Calculations on hercynite (iron(II) aluminate) with GGA-PBEsol yield a lattice parameter a of 8.131 angstrom. In experiments on FeAl2O4 (Fd-3m), a = 8.12 Å (H1_1 (spinel type), diffraction).

Calculations on NH4Cl [P-43m] with optB88-vdW yield a lattice parameter a of 3.822 angstrom.

Calculations on triclinic iron pyroborate [P-1] with HSE yield a lattice parameter a of 3.281 angstrom, a b of 6.127 angstrom, a length of lattice vector c of 9.370 angstrom, an interaxial angle alpha of 104.32 degrees, a lattice parameter β of 91.12 degrees and an interaxial angle gamma of 91.53 degrees. Experiment gives Fe2B2O5 (P-1) a = 3.239, b = 6.168, c = 9.387 Å (single crystal, single-crystal X-ray diffraction, on the paper's own axes).

With AM05, we obtain for orthorhombic barium iodide [Pnma] a lattice parameter a of 8.856 angstrom, a b of 5.341 angstrom and a length of lattice vector c of 10.687 angstrom. Measurements on it find a = 8.922, b = 5.304, c = 10.695 Å (quoted from Brackett et al., on the paper's own axes).

With r²SCAN+D3, we obtain for marcasite-type ruthenium diantimonide a lattice parameter a of 5.955 angstrom, a b of 6.683 angstrom and a length of lattice vector c of 3.190 angstrom. Experiment gives it a = 5.951, b = 6.674, c = 3.179 Å (diffraction, on the paper's own axes).

With GGA-PBEsol, we obtain for beta-lead(IV) oxide a lattice parameter a of 5.006 angstrom and a length of lattice vector c of 3.412 angstrom. Experiment gives PbO2 (P42/mnm) a = 4.956, c = 3.388 Å (plattnerite (tetragonal, C4)).

With rVV10, we obtain for Li2O [Fm-3m] a lattice parameter a of 4.615 angstrom. Measurements on it find a = 4.628 Å (antifluorite).

With r²SCAN0, we obtain for orthorhombic Ag2GeS3 [Cmc21] a lattice parameter a of 11.884 angstrom, a b of 7.073 angstrom and a length of lattice vector c of 6.387 angstrom. Experimentally, Ag2GeS3 (Cmc21) has a = 11.791, b = 7.079, c = 6.344 Å (diffraction, on the paper's own axes).